DFT results

CsHClF (Ima2), under biaxial strain of -0.5% in the (010) plane / DFT (PBEsol) / static dielectric constant ε0 6.5
anatase-type SnO2 / DFT (PBEsol) / static dielectric constant ε0 9.6 [experiment: SnO2 (cassiterite, P42/mnm): static permittivity = 14 (natural mineral, dielectric-liquid separation method)]
CdSO4 (I-4) / DFT (PBEsol) / static dielectric constant ε0 5.4
KBe2BO3F2 (R32), pressure: 10 GPa / DFT (PBEsol) / static dielectric constant ε0 5.1
CsKCl2 (R-3m) / DFT (PBEsol) / static dielectric constant ε0 5.7
anatase TiO2 / DFT (PBEsol) / static dielectric constant ε0 48.6 [experiment: static permittivity = 31 (anatase, 298 K, at 1 MHz)]
ordered Cd0.5Zn0.5S (P3m1), ε = +2% along [0001], all other strain components zero / DFT (PBEsol) (remark: doubtful) / static dielectric constant ε0 9.7
MgSiN2 (R-3m) / DFT (PBE) / static dielectric constant ε0 16.4 [experiment: MgSiN2 (Pna21): static permittivity = 10 (powder)]
zinc blende ZnS (F-43m), under biaxial strain of -1.2% in the (001) plane / DFT (PBE) / static dielectric constant ε0 9.2 [experiment: unstrained ZnS (F-43m): static permittivity = 8.9 (300 K, oscillator fit to infrared reflectivity)]
LiScO2 (Pnma) / DFT (PBEsol) / static dielectric constant ε0 11.3
SnGe2Si3N8 (C2/m), +3.6% uniaxial strain along [100] / DFT (PBEsol) (remark: doubtful) / static dielectric constant ε0 17.1
GaAl2As3 (P3m1), -0.8% uniaxial strain along [1-100] / DFT (PBEsol) (remark: doubtful) / static dielectric constant ε0 12.9